Simulation summary

1. SnGeSSe [Pm]: GLLB-SC hole eff. mass (directional harmonic avg.) 0.513 m0
2. AuSbSSe [Amm2], at 1 gigapascals: PBEsol a 3.801 angstrom, b lattice parameter 3.775 angstrom, c lattice constant 11.67 angstrom, crystal density 8.520 g/cc, average nearest-neighbor distance ⟨d_NN⟩ 2.629 angstrom, shortest Au–neighbor distance in the first coordination shell 2.495 angstrom
3. AgBaBi [P-6m2]: PBE atomic volume 35 A^3/atom [measured: AgBaBi (P63/mmc): volume 32.17 Å³/atom (293 K, diffraction)]
4. PbV2O6 [C2/m], +1% biaxial strain in the (001) plane: rev-vdW-DF2 calculated minimum direct band gap 2.077 eV [measured: unstrained PbV2O6 (Pnma): band gap 2.6 eV]
5. ScTaB4 [Pmmm], -0.5% biaxial strain in the (001) plane: PET-OMAD-S (machine-learned potential) strain energy 0.788 meV atom⁻¹, average of the two in-plane principal stresses (tension taken as positive) -2.770 GPa
6. SnSSe, sheet: HSE06@PBE calculated band gap 1.6 eV
7. Al2Cr3TiC2 [P3m1]: PBE near-Fermi-level density of states (DOS, window half-width ≈ 0.2 eV) 0.589 states/eV per atom
8. gadolinium cuprate (Gd2CuO4) [I4/mmm], uniaxially strained by -1.5% along [110]: PBEsol highest spin magnetic moment among all atomic sites 6.772 Bohr magnetons, strain energy 3.018 meV atom⁻¹, longitudinal stress in uniaxial tension (+) or compression (−) -4.853 GPa
9. B2 cobalt aluminide: LDA crystal density 6.554 g/cc, average nearest-neighbor distance ⟨d_NN⟩ 2.418 angstrom, a 2.792 angstrom, average Co-site bond length (8 nearest neighbors) 2.418 angstrom [measured: density 6.14 g/cm³ (B2, from lattice parameters), a = 2.86 Å (CsCl type)]
10. PbCo2Dy2 [P4/mbm]: PBE atomic volume 21 A^3/atom
11. TaNbAl6 [C2/m], +2.4% uniaxial strain along [001]: r²SCAN a 14.29 angstrom, b lattice parameter 3.814 angstrom, c lattice constant 9.580 angstrom, crystal density 5.681 g/cc, average nearest-neighbor distance ⟨d_NN⟩ 2.704 angstrom, shortest Ta–neighbor distance in the first coordination shell 2.710 angstrom
12. TiZrSi2 [Pmn21], (010) biaxial strain, ε = -1%: PBE longest Zr bond length in the first coordination shell 2.954 angstrom, lattice strain perpendicular to the (010) planes 0.875 %
13. Pb2NbSnSe6 [P4/mmm]: vdW-DF-C09 (remark: doubtful: it includes the strain energy of another functional's geometry) formation energy per atom -0.2 eV/atom
14. NbZrSr2O6 [P4/mmm], starting from the P4mm structure: PBE atomic volume 14 A^3/atom
15. Pd2HoCa [Fm-3m], (001) biaxial strain, ε = +1.5%: PBE (remark: not the ground state; doubtful: it includes the strain energy of another functional's geometry) strain energy -4.379 meV atom⁻¹
16. KNaNiF4 [Fmm2], -1.5% biaxial strain in the (001) plane: CHGNet 0.3.0 (machine-learned potential) strain energy 2.083 meV atom⁻¹, average of the two in-plane principal stresses (tension taken as positive) -1.619 GPa
17. Ba2SrMn6O15 [C2/m]: r²SCAN magnetic moment per atom 0.8 μB per atom
18. Bi2O3 [P-3m1], at 3 GPa: PBE calculated minimum direct band gap 1.589 eV [measured: Bi2O3 (β, tetragonal, P-421c) at ambient pressure: band gap 2.58 eV]
19. Ag3Ta [Pm-3m]: PBE atomic volume 18 A^3/atom
20. ZnCd4Te5 [Imm2], (001) biaxial strain, ε = -3%: CHGNet 0.3.0+D3(BJ) (machine-learned potential) atomic volume 33 A^3/atom
21. Ag2H2OTe [Pm]: PBEsol crystal density 6.255 g/cc, average nearest-neighbor distance ⟨d_NN⟩ 1.622 angstrom, a 4.385 angstrom, b lattice parameter 4.342 angstrom, c lattice constant 5.098 angstrom, conventional unit cell angle β 98.82 deg
22. 3R-MoSSe [R3m]: LAK calculated band gap 0.9 eV [measured: MoSSe (P3m1): band gap 1.96 eV (film, 1 layer, 13 K, scanning tunnelling spectroscopy)]
23. Zn2STe [R3m]: PBEsol atomic volume 23 A^3/atom
24. fcc platinum: LAK atomic volume 16 A^3/atom [measured: volume 15.09 Å³/atom (diffraction)]